Simulation summary

crystal, space group, system, method, remark, result, experimental value
AlBP2, -, sheet, PBE0@PBE, -, ionization energy 6.18 eV, -
(10-10)-oriented rhombohedral lanthanum yttrium oxide surface, R32, d_slab = 6.9 Å, SevenNet-l3i5 (machine-learned potential), -, surface energy 0.74 J/m2, -
monoclinic In2GaAl2As5, Cm, "neutral As antisite on the Al site (As(Al)) (site 1 of 2), calculated in a cell of 30 atoms", DFT (PBEsol), -, mean outward shift of the defect site's first shell of neighbours 0.115 Å; largest shift of a host atom 0.152 Å, -
SnSSe, Pm, "sheet, 2 layers", r2SCAN+D3(BJ), -, electron affinity 5.26 eV, -
monoclinic Zr3MoC4, C2/m, -, PET-OMat-S (machine-learned potential), -, shear modulus (Hill average) 165.0 GPa; Young's modulus (Hill average) 403.1 GPa; Poisson's ratio (Hill average) 0.222, -
AlB2N3, P3m1, -, PET-MAD-S 1.6 (machine-learned potential), -, volume 7.4 Å³/atom, -
(010)-oriented monoclinic HfTiSiGe surface, Pm, d_slab = 12.9 Å, DFT (PBEsol), -, work function 3.85 eV, -
tetragonal Ba2Zr6BCl17, I4/m, "substitutional S impurity at the Cl site (S(Cl)) (site 4 of 4), site fraction 1/17", TPSS, doubtful, net spin moment of the cell 1 μB; largest spin moment on one atom 0.156 μB, -
trigonal RhAsI, P3m1, "2D sheet, 1-layer", PBE+D3(BJ), -, cleavage energy 0.79 J/m2, -
monoclinic Ba2ZnCdO2Se2, Pm, -, DFT (PBE), -, mean distance from Cd to its nearest neighbour 2.248 Å, -
Cu2AsBr, P3m1, "(11-20) surface, 5.3 Å film", RPBE, -, electron affinity 3.82 eV, -
tetragonal CSi7, P-4m2, "substitutional P impurity at the Si site (P(Si)) (site 2 of 4), site fraction 1/28", DFT (PBEsol), -, density of states within about 0.4 eV of the Fermi level 0.125 states/eV per atom, -
(101)-oriented tetragonal SrCo2As2 surface, I4/mmm, d_slab = 11.1 Å, DFT (PBEsol), -, density of states within about 0.2 eV of the Fermi level 0.710 states/eV per atom; largest spin moment on one atom 0.000 μB, -
hexagonal KSnAs, P6_3mc, "neutral O interstitial defect (O(i)), calculated in a cell of 24 atoms", HSE06@PBE, -, calculated widest gap near the Fermi level 0.864 eV; calculated gap between filled and empty levels 0.864 eV, "undoped KSnAs (P63mc): band gap = 0.65 eV (powder, diffuse reflectance)"
tetragonal HZO, I4_1/a, -, MACE-MPA-0+D3(BJ) (machine-learned potential), -, volume 11.3 Å³/atom, -
cubic Ag8SO3, F-43m, -, SevenNet-l3i5+D3(BJ) (machine-learned potential), doubtful: the cell and its end members may not have kept one structure, energy of mixing from Ag2O and Ag2S in the Pn-3m structure 57.05 meV/atom, -
rocksalt lead sulfide, -, -, PW91, -, calculated smallest direct gap 0.496 eV, "smallest direct gap = 0.41 eV (rocksalt, 300 K)"
triclinic ScAlBr5Cl, P1, -, PET-OMat-S (machine-learned potential), -, shear modulus (Hill average) 20.37 GPa; Young's modulus (Hill average) 47.60 GPa; highest zone-centre vibration of the computed cell 289.6 cm⁻¹; energy of mixing from ScAlCl6 and ScAlBr6 in the R-3 structure 4.669 meV/atom, -
tetragonal Fe2CoMn, P4/mmm, -, DFT (PBEsol), -, density of states at the Fermi level 1.059 states/eV per atom; mean Fermi velocity 2.074 10⁵ m/s; spin polarisation near the Fermi level 10.14 %; largest spin moment on one atom 2.309 μB, -
monoclinic PdTa2S4Se2, Cm, -, LAK, doubtful: it includes the strain energy of another functional's geometry, energy of formation -0.85 eV/atom, -
triclinic Ag4Mg2Ge2Te5S3, P1, -, DFT (r2SCAN), doubtful: it includes the strain energy of another functional's geometry, energy of formation -0.42 eV/atom, -
(110)-oriented orthorhombic ZrSnS4 surface, Imma, d_slab = 7.6 Å, DFT-LDA, -, calculated band gap 0.86 eV, -
HfTiCo2Sb2, R3m, "neutral Hf-on-Sb antisite (4-fold site), 24-atom cell, from the pure elements", DFT (PBEsol), -, defect formation energy 3.07 eV, -
(110)-oriented 3C-silicon carbide surface, F-43m, "d_slab = 4.6 Å, hydrogen termination", DFT-LDA, -, distance between the film's outermost nuclei other than H 3.043 Å; shortest distance between two atoms other than H 1.859 Å, -